Task: estimate the PET-OMat (a learned potential that was trained on PBE), at its own relaxed structure and not DFT's result for AlB2-type zirconium diboride [P6/mmm].
Answer: volume 10.3 Å³/atom
Experiment gives it a volume of 10.18 Å³/atom (diffraction).

Q: What does r2SCAN+rVV10 give for PbSiO3 [P2/c]?
A: The computed minimum direct energy gap is 3.41 eV.

Task: estimate the r2SCAN result for epsilon-FeSi [P213].
Answer: formation enthalpy -0.27 eV per atom
In the lab, it shows a formation enthalpy of -19.2 kcal/mol (298 K, listed as formation energy).

Q: What does BLYP give for chalcopyrite copper gallium diselenide?
A: The modulus of elasticity in shear (isotropic) is 27.2 GPa, the polycrystalline Young's modulus E is 68.8 GPa, the effective isotropic Poisson ratio is 0.267, the stiffness matrix element C11 is 72.6 GPa, the stiffness matrix element C12 is 37.4 GPa and the stiffness matrix element C13 is 37.5 GPa.

Q: What does HSE06+D3 give for MoPt2-type VPt2 [Immm]?
A: The lattice parameter along the a axis is 2.694 Å, the b lattice parameter is 3.780 Å and the unit-cell edge length c is 8.199 Å.
As measured, it has a = 2.73, b = 3.8, c = 8.323 Å (diffraction, on the paper's own axes).

Task: estimate the HSE06+D3 result for cubic rubidium hexabromostannate.
Answer: formation enthalpy -1.38 eV per atom

Q: What does revTPSS give for MgZn2-type HfMn2?
A: The formation enthalpy is -0.27 eV per atom.
When it is measured, the formation enthalpy is -61 kJ/mol (give or take 0.021, by direct synthesis calorimetry).

Task: estimate the r2SCAN+D3 result for diiron arsenide [P4/nmm].
Answer: stiffness matrix element C33 210 GPa, stiffness matrix element C44 18.5 GPa and stiffness matrix element C66 55.2 GPa

Task: estimate the HSE06 result for Ti2AlC MAX phase [P63/mmc].
Answer: bulk elastic modulus 152 GPa
As measured, it has a bulk modulus of 144 GPa (polycrystal, ultrasonic speeds of sound).

Task: estimate the rev-vdW-DF2 result for hafnium germanide (Hf3Ge2) [P4/mbm].
Answer: formation enthalpy -0.71 eV per atom

Task: estimate the r2SCAN+D3 result for alpha-lanthanum dicarbide.
Answer: lattice parameter along the a axis 3.935 Å and unit-cell edge length c 6.561 Å
Experiment gives it a = 3.94, c = 6.572 Å (body-centred tetragonal).

Task: estimate the r2SCAN+rVV10 result for Ni3P [I-4].
Answer: modulus of elasticity in shear (isotropic) 65.5 GPa, polycrystalline Young's modulus E 179 GPa, effective isotropic Poisson ratio 0.369, stiffness matrix element C11 295 GPa, stiffness matrix element C12 201 GPa and stiffness matrix element C13 189 GPa

Task: estimate the r2SCAN+D3 result for manganese tetraboride [P21/c] (remark: in its own antiferromagnetic order).
Answer: magnetic moment per atom 0.00 μB per atom

Task: estimate the r2SCAN0 result for thallium cadmium tin selenide (Tl2CdSnSe4) [I-42m].
Answer: lattice parameter along the a axis 8.149 Å and unit-cell edge length c 6.921 Å
Measurements on it find a = 8.049, c = 6.857 Å (polycrystal, powder X-ray diffraction).

Task: estimate the r2SCAN+D3 result for Pb2Nb2O3(SeO3)4 [C2/c].
Answer: formation enthalpy -1.59 eV per atom

Task: estimate the revTPSS result for tantalum nickel sulfide [Cmcm].
Answer: lattice parameter along the a axis 3.365 Å, b lattice parameter 14.415 Å and unit-cell edge length c 14.992 Å
Experiment gives it a = 3.415, b = 12.146, c = 15.097 Å (orthorhombic, earlier experimental structure determination, on the paper's own axes).

Q: What does HSE06+D3 give for CdI2-type titanium dichloride (remark: it relaxed far from the starting structure)?
A: The volume is 21.5 Å³/atom.

Q: What does BEEF-vdW give for B2 YMg?
A: The modulus of elasticity in shear (isotropic) is 22.4 GPa, the polycrystalline Young's modulus E is 57.2 GPa, the effective isotropic Poisson ratio is 0.279, the stiffness matrix element C11 is 55.8 GPa, the stiffness matrix element C12 is 36.9 GPa and the stiffness matrix element C13 is 36.9 GPa.
In the lab, it shows a shear modulus of 26.8 GPa (Voigt average from measured stiffnesses), a C11 of 53.3 GPa and a C12 of 36.4 GPa.

Q: What does AM05 give for CaSnO3 [Pnma]?
A: The modulus of elasticity in shear (isotropic) is 81.4 GPa, the polycrystalline Young's modulus E is 207 GPa, the effective isotropic Poisson ratio is 0.274, the stiffness matrix element C11 is 282 GPa, the stiffness matrix element C12 is 93.8 GPa and the stiffness matrix element C13 is 110 GPa.
Measurements on it find a shear modulus of 88 GPa (powder, ultrasonic interferometry).

Task: estimate the MS2 result for Ga4SnSe7 [Pc].
Answer: volume 27.0 Å³/atom
In the lab, it shows a volume of 26.25 Å³/atom (293 K, diffraction).

Task: estimate the SCAN result for hcp dysprosium (remark: 4f moments left out).
Answer: magnetic moment per atom 0.20 μB per atom
In experiments on Dy (P63/mmc), the saturation moment per atom is 10.33 μB.

Task: estimate the DD-r2SCANH with spin-orbit coupling result for lithium thiogallate [Pna21] (r2SCAN-optimized structure).
Answer: computed band gap 5.05 eV
In the lab, it shows a band gap of 4.15 eV.

Task: estimate the revPBE+D3 result for Heusler Ni2MnSn (remark: D3 may have made this false).
Answer: Ni spin moment 0.25 μ_B and Mn spin moment 3.48 μ_B

Task: estimate the HSE06 result for antimony telluroiodide [C2/m] (geometry optimized at the r²SCAN+rVV10 level).
Answer: computed minimum direct energy gap 1.62 eV